Simulation summary

In2TaNbO8 [C2] was studied in r²SCAN, where its volume per atom equals 12 Å³/atom.
Cu2ZnHg3B2Se8 [#5] was studied in GGA-PBEsol, where its volume per atom equals 21 Å³/atom.
BaSr3Si6 [#38] was studied in r²SCAN, where its volume per atom equals 25 Å³/atom.
Within PET-OMAD-S (machine-learned potential), SrCaSn2Te4 [P2/m] is found to have a volume per atom of 33 Å³/atom.
Rb4ZnP2 [R-3m] was studied in PET-MAD-S 1.6 (machine-learned potential), where its volume per atom equals 38 Å³/atom.
Ba2PbF6 [#71] was studied in GGA-PBEsol, where its volume per atom equals 19 Å³/atom.
Within r²SCAN, Cd2Hg2ZnSe3S2 [#8] is found to have a volume per atom of 26 Å³/atom.
RuCo2PtAl4 [#123] was studied in HSE06, where its volume per atom equals 13 Å³/atom.
Within r²SCAN, Ni2CuIn [I4/mmm] is found to have a volume per atom of 13 Å³/atom.
Within GGA-PBEsol, LaCoGe2Si [Fmm2] is found to have a volume per atom of 18 Å³/atom.
Bi3SbV4O16 [#3] was studied in GGA-PBEsol, where its volume per atom equals 13 Å³/atom.
Experiment gives Nb3Ga (Pm-3n) a volume of 17.21 Å³/atom (diffraction). A15 Nb3Ga was studied in rSCAN, where its volume per atom equals 17 Å³/atom.
Experiment gives Li2RhGa (F-43m) a volume of 13.72 Å³/atom (diffraction). Li2RhGa [#216] was studied in GGA-PBEsol, where its volume per atom equals 13 Å³/atom.
Within r²SCAN, La8Bi2SbAs3Te2 [#2] is found to have a volume per atom of 33 Å³/atom.
Within GGA-PBEsol, Ag5Pd3 [#12] is found to have a volume per atom of 16 Å³/atom.
Ca2RuCoSn4 [#6] was studied in GGA-PBEsol, where its volume per atom equals 21 Å³/atom.